First-principles data

When WMo3N2 [#44] is calculated with PBE (remark: doubtful: it includes the strain energy of another functional's geometry), the energy relative to the Pmm2 ordering is -10.58 meV atom⁻¹.

We ran PBEsol on TaNb2Ru9 [#164] (-0.8% biaxial strain in the (10-10) plane) and found that its V/N is 14.1 A^3/atom.

Experimentally, unstrained NiO (NaCl type, rhombohedrally distorted, R-3m) has a = 4.18 Å. Experimentally, unstrained NiO (trigonal, R-3m) has a density of 6.79 g/cm³ (296 K, X-ray density). We ran PBEsol on nickel oxide [#166] (-2.4% uniaxial strain along [0001]) and found that its length of lattice vector a is 2.950 Å, its c lattice constant is 6.919 Å, its density ρ is 7.137 g/cm3, its mean nearest-neighbour (NN) spacing is 2.057 Å, its shortest bond length from Ni to its first coordination sphere is 2.057 Å and its longest Ni–neighbour distance in the first coordination sphere is 2.057 Å.

We ran PBEsol on BaBiO2Br [#107] and found that its V/N is 22.1 A^3/atom.

When Sn2SSe3 [#10] (+1.2% biaxial strain in the (001) plane) is calculated with PBE+D3(BJ), the length of lattice vector a is 6.650 Å, the lattice constant b is 3.846 Å, the c lattice constant is 11.77 Å, the density ρ is 5.585 g/cm3, the mean nearest-neighbour (NN) spacing is 2.696 Å and the shortest bond length from Se to its first coordination sphere is 2.726 Å.

We ran PBEsol on rock-salt BaTe [Fm-3m] (+2.4% uniaxial strain along [001]) (remark: without LO-TO splitting) and found that its ω_max(Γ) is 99 cm-1.

We ran r²SCAN on Mo3CrN4 [#12] (at 10 GPa) and found that its density of states within about 0.4 eV of the Fermi energy is 0.394 states/eV per atom.

We ran PBEsol on ScGa2AlO6 [Cm] and found that its calculated minimum vertical band gap is 3.509 eV.

Experiment gives Ta (P-421m) a volume of 18.34 Å³/atom (diffraction). When ω-tantalum is calculated with r²SCAN, the V/N is 18.4 A^3/atom.

When a sheet of SnS (on the lattice of SnSe) is calculated with PBE (remark: doubtful: a control may not isolate what it is meant to, or may not be quite as described), the CBM depth below vacuum is 3.40 eV.

We ran HSE06@PBE on WMoO6 [P4mm] (-1.6% biaxial strain in the (001) plane) and found that its calculated minimum vertical band gap is 1.811 eV.

We ran rev-vdW-DF2 on NbWSe3Te [#156] and found that its E_f is -0.58 eV/atom.

When Nb3WO8 [#12] is calculated with SevenNet-0 (machine-learned potential) (remark: doubtful: it relaxed to a cell whose proportions differ from the given one's by over 8%; without LO-TO splitting), the ω_max(Γ) is 494 cm-1.

When cubic germanium telluride is calculated with GW (G0W0 from PBEsol) (remark: doubtful: the gap is so narrow that the bands may be crossed or inverted), the calculated minimum vertical band gap is 0.123 eV.

We ran PBE on Pd8GeSi7 [Pm] and found that its density of states within about 0.4 eV of the Fermi energy is 0.278 states/eV per atom.

We ran PBE on Pd2NiSn2 [I41/amd] and found that its largest local magnetic moment (spin contribution) is 0.000 μB.